DFT results

r2SCAN run on SrO2 (strontium dioxide) (Immm, no. 71) finished: atomic volume = 15 Å^3/atom [observed: SrO2 (I4/mmm): volume = 13.76 Å³/atom (diffraction)]
r2SCAN run on PtTiZr2Si4 (Pm, no. 6), neutral point defect V_Pt, 32-atom cell, from the pure elements finished: defect formation energy = 1.9 eV
r2SCAN run on AlRb6Sb3 (P2_1/m, no. 11), neutral point defect Rb_i, 40-atom cell finished: theoretical largest energy gap near the Fermi level = 0.800 eV, theoretical gap between the highest occupied and lowest unoccupied levels = 0.000 eV
LDA run on ZnRh5W4 (P4/mmm, no. 123) finished: DOS within ~0.4 eV of EF = 0.536 states/eV per atom